* LiK$_{2}$AgO$_{2}$ (No. 139): PBEsol+D3 m$_{e}$* 1.16 m₀
* Nb$_{2}$GaSb$_{3}$ (No. 115): DFT-PBEsol (remark: without LO-TO splitting) maximum zone-center phonon frequency (no LO-TO splitting) 244 1/cm
* Cs$_{2}$KAuF$_{6}$ (No. 225): DFT-HSE06 (remark: doubtful: a missing or small moment may come from starting with too little spin, or none) theoretical energy gap 0.0 eV
* RaPbSe2 (R-3m, #166): DFT-HSE06 lowest zone-center optical phonon frequency (negative if imaginary) 31.40 1/cm
* GeLi2S4Zn (I-42m), cell parameters taken from Li2ZnGeSe4: DFT-r2SCAN mean nearest-neighbor separation 2.374 Å, mean bond length between the S site and its 4 nearest neighbours 2.471 Å
* ordered Sr$_{0.5}$Ca$_{0.5}$YAu$_{2}$Zn$_{2}$ (No. 12): DFT-HSE06 theoretical energy gap 0.0 eV
* Au$_{2}$CuIn (No. 139): DFT-PBEsol theoretical energy gap 0.0 eV
* IrGe (No. 194), same cell size and shape as IrSn: DFT-PBEsol DOS near E$_{F}$ (about ±0.2 eV) 0.534 states/eV per atom, mean Fermi speed 5.714 10⁵ m/s
* HfW$_{2}$Si$_{6}$ (No. 21): PET-OMat-S (machine-learned potential) E$_{form}$ -0.3 eV/atom
* YAgAs (No. 194): r²SCAN+rVV10 atomic volume 21 Å³/atom
* LaHgHfP$_{3}$ (No. 11), same cell size and shape as LaHgHfAs$_{3}$: DFT-HSE06 DOS near E$_{F}$ (about ±0.4 eV) 0.127 states/eV per atom
* ordered Hf$_{0.5}$Zr$_{0.5}$WV$_{2}$Ge$_{2}$ (No. 107): PET-OMat-S (machine-learned potential) E$_{form}$ -0.3 eV/atom
* FeN (I4/mmm): DFT-PBEsol DOS near E$_{F}$ (about ±0.4 eV) 1.145 states/eV per atom, highest zone-center phonon frequency of the computed cell 416.3 1/cm, largest atomic spin magnetic moment 1.932 Bohr magnetons
* NbPd (No. 51): DFT (LDA) E$_{form}$ -0.3 eV/atom
* CaRhGeSi2 (I4mm): PET-OMat-S (machine-learned potential) (remark: without LO-TO splitting) maximum zone-center phonon frequency (no LO-TO splitting) 346 1/cm
* Sc$_{2}$N (No. 186): HSE12 DOS near E$_{F}$ (about ±0.2 eV) 0.448 states/eV per atom
* FeTi (No. 166): rSCAN DOS near E$_{F}$ (about ±0.4 eV) 0.309 states/eV per atom
* Al4GaInN3P3 (Cm, No. 8): TPSS (remark: doubtful: it includes the strain energy of another functional's geometry) E$_{mix}$ (ref. Ga$_{2}$Al$_{4}$N$_{3}$P$_{3}$ and In$_{2}$Al$_{4}$N$_{3}$P$_{3}$, both Cm) -2.986 meV per atom
* MnCaSe$_{2}$ (No. 166): DFT-r2SCAN (remark: not the ground state) magnetization M 1.2 μ_B/atom
* Mo (Im-3m), +3% uniaxial strain along [001], other dimensions held: HSE12s DOS near E$_{F}$ (about ±0.2 eV) 0.459 states/eV per atom, mean Fermi speed 9.215 10⁵ m/s
* Ga$_{2}$AlP$_{2}$Bi (No. 44): MACE-MPA-0 (machine-learned potential) lowest zone-center optical phonon frequency (negative if imaginary) 68.85 1/cm
* RhSi$_{2}$ (No. 225): WC atomic volume 15 Å³/atom
* Sc$_{2}$RhPd (No. 123): DFT-PBEsol lowest zone-center optical phonon frequency (negative if imaginary) 102.0 1/cm
* alpha-V$_{2}$O$_{5}$, -1.5% (100) biaxial strain: DFT-r2SCAN theoretical energy gap 2.1 eV [experimental value: unstrained V2O5 (Pmmn): optical gap 2.31 eV (powder, diffuse reflectance)]